Simulation summary

crystal  space group  case  theory  remark  theoretical band gap [eV]  experiment
GeC5Si2  Cm, no. 8  uniaxial [100] strain of -1%  DFT (PBE)  -  1.19  -
Ti2N2FBr  -  sheet, +1% biaxial strain in its plane  hybrid DFT (HSE06)  -  1.59  -
ZnSiN2  R3m, no. 160  -  PBEsol0  -  2.68  -
Ti4CN3  R-3m, no. 166  (0001) in-plane biaxial strain of -4.5%  DFT (PBE)  -  0.00  -
3R-MoS2  -  (0001) in-plane biaxial strain of +1.5%  PBE0@PBE  -  1.77  -
HfSnSe4  -  freestanding sheet  hybrid DFT (HSE06)  doubtful: the step to a band edge, which was taken from another method's bands, may not hold here  0.22  -
ordered BeSe0.75S0.25  P-43m, no. 215  (111) in-plane biaxial strain of -2%  GW (G₀W₀@PBE)  -  3.51  -
NaMgPO3  Cmcm, no. 63  -  HSE06+D3(BJ)-ATM  -  0.00  -
HfZrSe4  -  sheet, +0.8% biaxial strain in its plane  HSE06@PBE  -  1.36  -
Sc2GaN3  Immm, no. 71  10 GPa  DFT (r2SCAN)  -  1.23  -
ScAgF4  R-3m, no. 166  -  DFT (LDA)  -  2.20  -
MgHfTa2O8  P2  -  HSE06@PBE  -  5.78  -
CuAu-ordered GaAlN2  P-4m2  +3% shear strain between [110] and [001]  WC  -  2.75  -
Ge11Si  Cm, no. 8  (010) in-plane biaxial strain of +0.5%  GFN1-xTB (tight binding)  -  0.00  -
ordered In0.5Al0.5N  Pmc21, no. 26  -  PBE+D3  -  1.43  In0.5Al0.5N (alloy, wurtzite, P63mc): optical gap 2.56 eV (film, sputtered on sapphire, degenerate n-type 10^20-10^21 cm-3, Burstein-Moss shifted)
HfPtS4  P2/m, no. 10  (100) in-plane biaxial strain of +0.75%  GW (G₀W₀@PBE)  -  1.32  -
In2PAs  Cm  +1.6% biaxial strain in the (001) plane, other dimensions held  DFT (PBEsol)  -  0.00  -
ordered Si0.125Ge0.875  Pmm2, no. 25  -  DFT (r2SCAN)  -  0.47  -
ordered SnS0.75Se1.25  Cm, no. 8  (100) in-plane biaxial strain of -2%  r2SCAN+D3(BJ)-ATM  -  0.85  -
Tl6SiGeF14  Cmmm, no. 65  3 GPa  HSE06@PBE  -  4.48  -
WMoS4  P-3m1  -2% biaxial strain in the (0001) plane  PBE0@PBE  -  1.98  unstrained WMoS4 (alloy, P63/mmc): band gap 1.4 eV (photoluminescence at ambient conditions)
Nb4P2O  P-6m2  -  DFT (PBEsol)  -  0.00  -
ordered InSe0.75S0.25  P3m1, no. 156  -  HSE06@PBE  -  1.00  -
ordered W0.5Mo0.5O3  P4mm, no. 99  uniaxially strained by +1.6% along [100], zero transverse strain  HSEsol  -  1.11  -
wurtzite InN  P63mc  -  LAK  -  0.24  band gap 0.7 eV (photoluminescence)
ordered In0.8Al0.2N  R-3m, no. 166  -  LAK  -  1.44  -
rock salt ZnSe  -  -  HSE03  -  0.00  ZnSe (F-43m): band gap 2.8 eV (0 K)
Cd6S3Se2Te  Cm, no. 8  -  DFT (r2SCAN)  -  0.97  -
Sr2ZrSnO6  C2/m  -  DFT (LDA)  -  3.74  -
FeTaSe4  P-6m2, no. 187  opposite spins on successive (0001) layers  rVV10  -  0.00  -
Sn3Se4Te2  P-3m1, no. 164  (0001) in-plane biaxial strain of -2%  PBE+D3(BJ)  -  0.00  -
HfMoSi4  Cmme  -  DFT (PBEsol)  -  0.00  -